DFT results

At the MACE-MPA-0 (machine-learned potential) level, Ti2VMoN2 (Imm2) (-3% uniaxial strain along [001]) shows a volume of 11.7 Å³ per atom.
At the r²SCAN level, Al₃CaGe (Cm, no. 8) (keeping the CaGa₃Ge lattice) shows a resistivity at 300 K of 33.0 μΩ cm.
At the PET-OMat-S+D3(BJ) (machine-learned potential) level, Au₄H₄SeS₃ (Cm, no. 8) shows a bulk modulus of 22 GPa.
At the B3LYP level, In₂Ag₂GeO₆ (C2/m, no. 12) shows a shear modulus (Hill average) of 33.19 GPa, a Young's modulus (Hill average) of 89.26 GPa, a Poisson's ratio (Hill average) of 0.345, a longitudinal speed of sound in a polycrystal of 4.799 km/s, a transverse speed of sound in a polycrystal of 2.336 km/s and an elastic Debye temperature of 315.1 K.
According to HSE06, ordered Sn₀.₅Ge₀.₃Si₀.₂ (R3m, no. 160) has a formation energy of 0.16 eV per atom.
According to MS2, Na2PbS2 (P-3m1) has a calculated band gap of 1.86 eV.
According to LDA, CuAgGa2Se2Te2 (P1) (on the lattice of CuAgAl2Se2Te2) (remark: doubtful: the gap is so narrow that the bands may be crossed or inverted) has a calculated band gap of 0.10 eV.
According to PBEsol, CdAuCuGeS₃Te (P1, no. 1) has a lowest optical phonon at the zone centre (negative if imaginary) of 22.53 cm⁻¹.
At the r²SCAN level, Sb4SeTe5 (C2/m) shows a density of 5.883 g/cm³, a mean distance to the nearest neighbour of 2.865 Å, a lattice constant a of 19.25 Å, a lattice constant b of 4.285 Å, a lattice constant c of 8.435 Å and a β of the conventional cell of 102.4 °.
According to HSE06, TiNbN2 (Pmma) has a volume of 9.9 Å³ per atom.
According to evGW0@r2SCAN, ordered In₀.₅Al₀.₅S (Cm, no. 8) has a calculated band gap of 1.83 eV.
Experimentally, unstrained La4Se3O4 (Amm2) has a band gap of 1.9 eV (powder, diffuse reflectance). According to AM05, La₄Se₃O₄ (Amm2, no. 38) ((010) plane strained biaxially by -2.4%, remaining dimensions unchanged) has a calculated smallest direct gap of 1.088 eV.